Simulation summary

With r2SCAN, we obtain for BaPd4B [P6/mmm] an average volume per atom of 17 Å3/atom. With r²SCAN+U, we obtain for Pb3FeF9·H2O [P-1, triclinic] an average volume per atom of 13 Å3/atom. In the lab, it shows a volume of 13.47 Å³/atom (293 K, diffraction). With r²SCAN+rVV10, we obtain for BaZrSe3 [Pnma] an average volume per atom of 28 Å3/atom. Calculations on Ga2NiSr2 [C2/m, monoclinic] with r2SCAN yield an average volume per atom of 25 Å3/atom. Calculations on Ni2GaAl2 [P-3m1] with r2SCAN yield an average volume per atom of 14 Å3/atom. Calculations on Cu4Ni2Sc [I4/mmm, tetragonal] with r2SCAN yield an average volume per atom of 13 Å3/atom. With r2SCAN, we obtain for ZnCu4Rh [C2/m, monoclinic] an average volume per atom of 12 Å3/atom. Calculations on GdTeO3F [P21/m, monoclinic] with r2SCAN yield an average volume per atom of 18 Å3/atom. With r²SCAN+rVV10, we obtain for AgBiTe2 [Pnma] an average volume per atom of 32 Å3/atom. Measurements on AgBiTe2 (P-3m1) find a volume of 29.89 Å³/atom (diffraction). Calculations on Cd3PdY10 [P63/mmc, hexagonal] with r2SCAN yield an average volume per atom of 29 Å3/atom. With r2SCAN, we obtain for CaAl2 [Imma] an average volume per atom of 23 Å3/atom. In the lab, CaAl2 (Fd-3m) shows a volume of 21.49 Å³/atom (diffraction). Calculations on Sn3NiCa2 [Cm, monoclinic] with r2SCAN yield an average volume per atom of 24 Å3/atom. Calculations on CuIr4Y2P3 [P-4m2, tetragonal] with r2SCAN yield an average volume per atom of 16 Å3/atom. With r2SCAN, we obtain for Zn2Pd2Ba [I4/mmm, tetragonal] an average volume per atom of 21 Å3/atom. Calculations on AlFe5 [C2/m, monoclinic] with r2SCAN yield an average volume per atom of 12 Å3/atom. Calculations on Cs2NpBr6 [Fm-3m] with r²SCAN+U yield an average volume per atom of 39 Å3/atom. With r2SCAN, we obtain for MoCrAs2 [Imm2] an average volume per atom of 16 Å3/atom. With r2SCAN, we obtain for Cu2Pt5Ge [Pbam, orthorhombic] an average volume per atom of 14 Å3/atom. Calculations on Cd2BiNaF8 [I4/mmm, tetragonal] with r2SCAN yield an average volume per atom of 14 Å3/atom. Calculations on Mg3In3Sn [P63/m] with r2SCAN yield an average volume per atom of 24 Å3/atom. Calculations on NpInNaCl6 [P-31c, trigonal] with r²SCAN+rVV10 yield an average volume per atom of 31 Å3/atom. With r2SCAN, we obtain for GaNiHf [P-62c, hexagonal] an average volume per atom of 15 Å3/atom. With r2SCAN, we obtain for Co4Ti3Ge2Si2 [Immm, orthorhombic] an average volume per atom of 13 Å3/atom. With r²SCAN+rVV10, we obtain for TaTlCl6 [C2/c, monoclinic] an average volume per atom of 26 Å3/atom.